First-principles data

Calculations on Ba2ZrTiO6 (space group Amm2) with MACE-MPA-0+D3(BJ) (machine-learned potential) yield a ΔHf of -3.38 eV/atom.
Calculations on a sheet of SnGeS2Se2 with hybrid DFT (HSE06) (remark: doubtful) yield an electron affinity of 5.61 eV.
With HSE06@PBE, we obtain for a sheet of WMoS4 (-0.5% biaxial strain in its plane) an IP of 5.98 eV.
Calculations on 4H-Si (space group P63/mmc) with GW (G₀W₀@PBE) yield a computed VBM–CBM gap of 1.10 eV. In experiments on Si (diamond structure, Fd-3m), the band gap is 1.1 eV (0 K).
With hybrid DFT (HSE06), we obtain for vacancy-ordered double perovskite potassium bromoplatinate (space group Fm-3m) a computed VBM–CBM gap of 2.17 eV.
With DFT (r2SCAN), we obtain for IrPt7Si8 (space group Pm) a DOS near EF (about ±0.4 eV) of 0.221 states/eV per atom.
Calculations on rhombohedral ZrLi2TeO6 (space group R3) with revTPSS yield a cell volume per atom of 10.8 Å^3/atom. Experiment gives it a volume of 10.69 Å³/atom (diffraction).
With DFT-PBE, we obtain for HfPtS4 (space group P2/m) an electron band mass of 0.44 m₀.
Calculations on Ca2TiGeN4 (space group I-4) with DFT-PBEsol yield a cell volume per atom of 13.7 Å^3/atom.
With DFT-PBE, we obtain for tetragonal SnTiPb2O6 (space group I4/m) a cell volume per atom of 13.1 Å^3/atom.
With HSE06@PBE, we obtain for 2H-WSSe ((0001) in-plane biaxial strain of +2%, no out-of-plane cell relaxation) a computed VBM–CBM gap of 1.24 eV. As measured, WSSe (P3m1) has an optical gap of 1.9 eV (film, 1 layer, 0 K, photoluminescence).
With DFT-PBEsol, we obtain for tetragonal silicon ditelluride (SiTe2) (space group I-42d) a ρ_calc of 4.845 g/cc, a mean nearest-neighbour (NN) spacing of 2.526 Å, a unit cell dimension a of 6.283 Å, a unit-cell parameter c of 9.839 Å and a ⟨d⟩ from the Te site to its 2 NNs of 2.526 Å. In experiments on SiTe2 (phase not stated), the density is 4.39 g/cm³.
Calculations on tetragonal BiMgK (space group P4/nmm) (+1.5% shear, axes [100] and [001]) with PET-OMAD-S (machine-learned potential) yield a softest optical mode frequency at q = 0 (negative if unstable) of 51.40 cm-1.
Calculations on Pb5Ge2Si5 (space group P3m1) with DFT-PBEsol yield a DOS near EF (about ±0.4 eV) of 0.346 states/eV per atom.
With PET-MAD-S 1.6 (machine-learned potential), we obtain for cubic AlPdLi2 (space group F-43m) a softest optical mode frequency at q = 0 (negative if unstable) of 197.2 cm-1.
With MACE-MPA-0 (machine-learned potential), we obtain for Ti3PtSi4 (space group Pm) (remark: without LO-TO splitting) a maximum zone-center phonon frequency (no LO-TO splitting) of 357 cm-1.
Calculations on 9R metallic lithium (space group R-3m) (-1% uniaxial deformation along [0001]) with BLYP (remark: without LO-TO splitting) yield a maximum zone-center phonon frequency (no LO-TO splitting) of 284 cm-1.
With DFT-PBEsol, we obtain for trigonal silver antimony selenide (AgSbSe2) (space group P3m1) a computed Eg (direct) of 0.455 eV.
Calculations on trigonal Al6P5N (space group P31m) ((0001) in-plane biaxial strain of -1.2%) with DFT-PBE yield a total energy per atom referenced to zero strain of 3.528 meV per atom and a half-trace of the in-plane stress tensor (compression negative) of -2.557 GPa.
Calculations on a sheet of GeBi2Te4 (uniaxially strained in-plane by +1%, normal to a shortest lattice vector) with SCAN yield a computed VBM–CBM gap of 0.36 eV.
Calculations on orthorhombic CaCl2 (space group Pnnm) with hybrid DFT (HSE06) yield a computed VBM–CBM gap of 6.88 eV. Experiment gives it a band gap of 10.5 eV (single crystal, XPS and quantum yield).
Calculations on TaNbN2 (space group Imm2) with DFT-PBEsol yield a softest optical mode frequency at q = 0 (negative if unstable) of 195.8 cm-1.
Calculations on LuCuSn (space group P63mc) (-0.8% biaxial strain in the (10-10) plane) with PBE+rVV10L yield a DOS near EF (about ±0.2 eV) of 0.155 states/eV per atom.
Calculations on orthorhombic TiZrHf2O8 (space group C222) ((001) in-plane biaxial strain of +3.6%) with r2SCAN+D3(BJ) (remark: doubtful) yield an electron band mass of 1.07 m₀.
With PET-MAD-S 1.6+D3(BJ) (machine-learned potential), we obtain for orthorhombic Al4GaP5 (space group Imm2) a ΔHf of -0.68 eV/atom.
Calculations on Sr2HfTiO6 (space group Pmm2) with DFT-PBE (remark: doubtful: it includes the strain energy of another functional's geometry) yield a ΔHf of -3.27 eV/atom.
With MS2, we obtain for tetragonal SnTi2SrS6 (space group P4/mmm) a computed VBM–CBM gap of 0.00 eV.
With DFT (r2SCAN), we obtain for monoclinic Zr5NbN6 (space group C2/m) a DOS near EF (about ±0.4 eV) of 0.344 states/eV per atom.
With HSE03, we obtain for Li2VNbO6 (space group Fm-3m) a computed VBM–CBM gap of 1.48 eV.
Calculations on trigonal Sn3ZrSe8 (space group P-3m1) with PBE0@PBE yield a computed VBM–CBM gap of 1.61 eV.
With DFT-PBEsol, we obtain for monoclinic CoMnSb2As2 (space group Pm) (12 GPa) a DOS near EF (about ±0.2 eV) of 0.586 states/eV per atom, an electron spin polarization in an energy window around EF of -43.81 % and a largest local spin magnetic moment μ_spin of 0.737 Bohr magnetons.
Calculations on NiCo2Si6 (space group Immm) with DFT-PBEsol yield a cell volume per atom of 12.6 Å^3/atom.